Calculated properties

manganese telluride (MnTe) (space group Cmc2₁), +1.6% uniaxial strain along [100] / DFT-PBEsol / theoretical energy gap: 1.11 eV; vs experimental value: unstrained MnTe (NiAs type, P63/mmc): optical gap 1.3 eV (bulk, p-d transition)
ScZr₃Ga₂ (space group P-4m2) / MS0 / theoretical energy gap: 0.00 eV
La2Pt2Al (space group Immm) / MS-B86bl / theoretical energy gap: 0.00 eV
Mg₂SnSiO₆ (space group R3) / DFT (LDA) / theoretical energy gap: 3.81 eV
Hf₂GaN (space group R3m) / DFT-HSE06 / theoretical energy gap: 0.00 eV
BaSr₅SPo₃Te₂ (space group Cm) / DFT-HSE06 / theoretical energy gap: 2.19 eV
tin disulfide (SnS₂) (space group R-3m) / optB88-vdW / theoretical energy gap: 0.94 eV; vs experimental value: SnS2 (2H polytype, hexagonal layered, P-3m1): band gap 2.25 eV (single crystal, 300 K, FTIR optical absorption)
Sc2PBi (space group P63/mmc), at 1.5 GPa / vdW-DF-cx / theoretical energy gap: 0.00 eV
GeSi₇C₂ (space group R3m), at 4 GPa / HSE12s / theoretical energy gap: 0.00 eV
BClBrI (space group P2₁/m), at 2 GPa / r²SCAN+D3(BJ) / theoretical energy gap: 3.24 eV
HgZn₅S₄Te₂ (space group R3) / DFT-HSE06 / theoretical energy gap: 1.53 eV
Sr₂AuAs (space group R3m) / DFT-PBEsol / theoretical energy gap: 0.22 eV
Mn2N (space group P63/mmc), at 4 GPa / DFT-HSE06 / theoretical energy gap: 0.00 eV
BaBiSbO₆ (space group P312) / DD-RSH-CAM / theoretical energy gap: 4.62 eV
MgTaRh₂ (space group P4/mmm) / DFT-HSE06 (remark: doubtful: it relaxed to a cell whose proportions differ from the given one's by over 8%) / theoretical energy gap: 0.00 eV
Cu₃PtGa₄ (space group P4/mmm) / optB88-vdW / theoretical energy gap: 0.00 eV
BaPbBO₃Br (space group P3), -2.4% biaxial strain in the (0001) plane / DFT-r2SCAN / theoretical energy gap: 4.35 eV
K₂Li₄LaAcAs₄ (space group C2/m), -0.5% biaxial strain in the (001) plane / optB86b-vdW / theoretical energy gap: 0.98 eV
1T-hafnium disulfide, +1.2% shear strain between [1-100] and [11-20] / DD-RSH-CAM / theoretical energy gap: 1.83 eV; vs experimental value: HfS2 (P-3m1): band gap 1.96 eV (n-type)
pentacopper silicide (Cu₅Si) (space group P-62m), -3% uniaxial strain along [11-20], other dimensions held / mBEEF / theoretical energy gap: 0.00 eV
InAlPSb (space group Pmm2) / r²SCAN+D4 / theoretical energy gap: 0.65 eV
Ti₂GaN (space group R-3m) / DFT-r2SCAN / theoretical energy gap: 0.00 eV
HfTiIr₄Zn₂ (space group P4/mmm) / DFT (LDA) / theoretical energy gap: 0.00 eV
Be₅Pt (space group F-43m), -1.2% biaxial strain in the (001) plane / DFT-r2SCAN (remark: doubtful: the gap is so narrow that the bands may be crossed or inverted) / theoretical energy gap: 0.12 eV